Simulation summary

crystal & space group & system & functional & remark & result & expt. \\
\hline
ordered RbGa0.5Al0.5Sn2 & #9 & temperature: 300 & r²SCAN & - & lattice thermal conductivity along c at 300 K by the Boltzmann equation in r2SCAN 0.41 W/(m K) & - \\
PtGeS & #29 & carriers: electrons & HSE06 without spin-orbit coupling, over all directions & - & mean electron effective mass 0.26 electron masses & - \\
rutile HfO2 & #136 & - & r²SCAN & - & shear modulus 109 GPa; Young's modulus 281 GPa & HfO2 (P21/c): shear modulus = 109.2 GPa (powder, sonic resonance at room temperature); HfO2 (monoclinic, P21/c): Young's modulus = 246 GPa (ceramic, 298 K) \\
LaYTi2O4N2 & #7 & - & r²SCAN & - & volume 11.9 Å³ per atom & - \\
Nb5V2Si & #140 & - & r²SCAN & - & formation energy -0.16 eV per atom & - \\
Hf2TiGeO8 & #121 & - & r²SCAN & - & bulk modulus 241 GPa & - \\
(1 2 0)-oriented GaSe surface & #58 & - & r²SCAN+rVV10 & - & surface energy 0.46 J/m² & - \\
HfPN & #129 & - & GGA-PBEsol & - & density 9.94 g/cm³; energy above competing phases 64 meV/atom; states at Fermi level 0.14 per eV per atom & - \\
CuIrTe2 & #164 & - & GGA-PBEsol & - & resistivity at 300 K 25.4 μΩ cm & - \\
Y2Hf3N6 & #12 & - & HSE & - & calculated least direct gap 2.01 eV & - \\
YScTe2 & #51 & - & r²SCAN & - & volume 27.8 Å³ per atom & - \\
LiAlSiTe4 & #16 & temperature: 300 & Boltzmann equation in PET-MAD, on a structure that the potential relaxed and DFT didn't & - & share of the lattice thermal conductivity that is tunnelling between modes at 300 K by the Boltzmann equation in a learned potential 1.00 %; share of the heat-carrying phonons' scattering that is by four-phonon collisions at 300 K by the Boltzmann equation in a learned potential 8.0 %; free path beyond which half of the heat is carried at 300 K by the Boltzmann equation in a learned potential 39.6 nm; lattice thermal conductivity along a at 300 K by the Boltzmann equation in a learned potential 8.35 W/(m K); lattice thermal conductivity along b at 300 K by the Boltzmann equation in a learned potential 7.88 W/(m K); lattice thermal conductivity along c at 300 K by the Boltzmann equation in a learned potential 1.52 W/(m K) & - \\
Sr2SiO4 & #14 & - & HSE & - & calculated least direct gap 6.25 eV & - \\
ordered MgSe0.2S0.8 & #160 & - & r²SCAN, harmonic & - & lowest optical phonon at Γ (negative if imaginary) by r2SCAN 45 cm⁻¹; highest phonon at Γ without the LO shift by r2SCAN 410 cm⁻¹; lowest phonon among the waves that double the cell (negative if imaginary) by r2SCAN 25 cm⁻¹; most imaginary phonon (negative, or 0 if there is none) by r2SCAN 0 cm⁻¹; top of the phonon spectrum by r2SCAN 424 cm⁻¹; mean phonon frequency by r2SCAN 237 cm⁻¹ & - \\
GeSe & #198 & - & HSE & - & calculated least direct gap 1.65 eV; calculated band gap with spin-orbit coupling 1.59 eV & GeSe (Pnma): smallest direct gap = 1.15 eV (single crystal, room-temperature absorption), band gap = 1.2 eV (optical) \\
LiIn3GaP3TeS & #3 & - & r²SCAN+rVV10 & - & volume 24.8 Å³ per atom & - \\
Li4Al2Ti5Nb4O25 & #1 & - & HSEsol & without LO-TO splitting & highest zone-center phonon frequency 1051 cm⁻¹ & - \\
Ho2Rh3Ge & #166 & - & r²SCAN & - & density 11.34 g/cm³; energy above competing phases -18 meV/atom; states at Fermi level 0.52 per eV per atom & - \\
Nb8V2Re4O7 & #123 & - & r²SCAN & - & bulk modulus 271 GPa & - \\
Sn2SeS & Pmc21 & - & HSE & - & calculated least direct gap 1.38 eV & - \\
HfOSe & #198 & - & r²SCAN+rVV10 & - & shear modulus 62 GPa; Young's modulus 164 GPa & - \\
LiGeNbO5 & #14 & - & r²SCAN+rVV10 & - & bulk modulus 100 GPa & - \\
TlSmW2O8 & #15 & - & r²SCAN+rVV10 & - & largest acousto-optic figure of merit for longitudinal sound 12.69 10⁻¹⁵ s³/kg; largest Brillouin figure n⁷p²/ρv 424 10⁻⁹ m² s/kg; change of the mean refractive index with pressure 8.22 10⁻³ per GPa; largest stress-optic coefficient 6.85 per TPa & - \\
(10-10)-oriented K3Nb3O6(BO3)2 surface & #157 & - & r²SCAN & - & surface energy 1.03 J/m² & - \\